{"compound": "magnetite (Fe3O4)", "method": "PBE+D3", "remark": "D3 may have made this false", "average volume per atom [Å^3/atom]": 10.3, "measured": "volume = 10.56 Å³/atom (diffraction)"}
{"compound": "AuCu3-type LuPt3", "method": "r2SCAN", "formation energy [eV atom⁻¹]": -1.12}
{"compound": "Li2B4O7", "space_group": "I4_1cd", "method": "PBE+D3", "elastic stiffness c33 [GPa]": 41.8, "elastic stiffness c44 [GPa]": 53.8, "elastic stiffness c66 [GPa]": 54.7, "measured": "C33 = 56.8 GPa (tetragonal (4mm), single crystal), C44 = 57.3 GPa (tetragonal), C66 = 47.4 GPa"}
{"compound": "antifluorite Mg2Pb", "method": "MS2", "compression modulus [GPa]": 40, "measured": "bulk modulus = 38.6 GPa (Voigt average from measured stiffnesses)"}
{"compound": "Sr2ZnSn2OS6", "space_group": "P-42_1m", "method": "HSE06, corrected for spin-orbit coupling", "formation energy [eV atom⁻¹]": -1.33}
{"compound": "NaCl-type NaBr", "method": "r2SCAN+D3", "remark": "without LO-TO splitting", "highest optical phonon frequency at Γ [cm⁻¹]": 150, "measured": "NaBr (Fm-3m): highest zone-centre phonon = 135 cm⁻¹ (film, far-infrared transmission)"}
{"compound": "Ba3P3O10Cl", "space_group": "Pca21", "system": "on the r2SCAN structure", "method": "LC-ωPBE", "computed VBM–CBM gap [eV]": 12.57}
{"compound": "A15 V3Ga", "space_group": "Pm-3n", "method": "PBE+D3", "speed of sound for longitudinal waves [km s⁻¹]": 5.64, "vT [km s⁻¹]": 2.01, "Debye temperature θD [K]": 285, "measured": "Debye temperature = 310 K (A15, calorimetric)"}